First-principles data

Experimentally, BaTiO3 (P4mm) has a volume of 12.86 Å³/atom (diffraction). With DFT-PBE, we obtain for tetragonal BaTiO3 [P4mm] a V/N of 13.4 Å3/atom.
With DFT-PBEsol, we obtain for Co2NiSi6 [I4/mmm] (biaxially strained by -1% in the (001) plane) a V/N of 12.5 Å3/atom.
Calculations on CuZn3O4 [C2/m] (biaxially strained by -0.5% in the (001) plane) with DFT (LDA) yield a V/N of 9.4 Å3/atom.
With r2SCAN+D3(BJ), we obtain for NbW3S8 [Cm] a V/N of 18.1 Å3/atom.
Calculations on NaInClI [P4/mmm] with PET-MAD-S 1.6 (machine-learned potential) yield a V/N of 34.4 Å3/atom.
In the lab, LiNbS2 (P63/mmc) shows a volume of 15.49 Å³/atom (diffraction). Calculations on 2H-LiNbS2 [P63/mmc] with DFT-PBEsol yield a V/N of 15.4 Å3/atom.
With rVV10, we obtain for SnMgS2 [P4/mmm] a V/N of 22.2 Å3/atom.
With DFT-r2SCAN, we obtain for NbAl2 [Fm-3m] a V/N of 20.1 Å3/atom.
Calculations on Li2PbTiO4 [I-4m2] (under an applied pressure of 2 GPa) with DFT-PBE yield a V/N of 12.5 Å3/atom.
With DFT (LDA), we obtain for Sb2OSe2 [P4/nmm] a V/N of 21.3 Å3/atom.
Experimentally, unstrained NaNbO3 (Pbcm) has a volume of 11.88 Å³/atom (diffraction). Calculations on NaNbO3 [R3m] (biaxially strained by +0.8% in the (0001) plane) with DFT-PBE yield a V/N of 12.9 Å3/atom.
With DFT-PBE, we obtain for HfSi2Ge3 [P3m1] a V/N of 24.1 Å3/atom.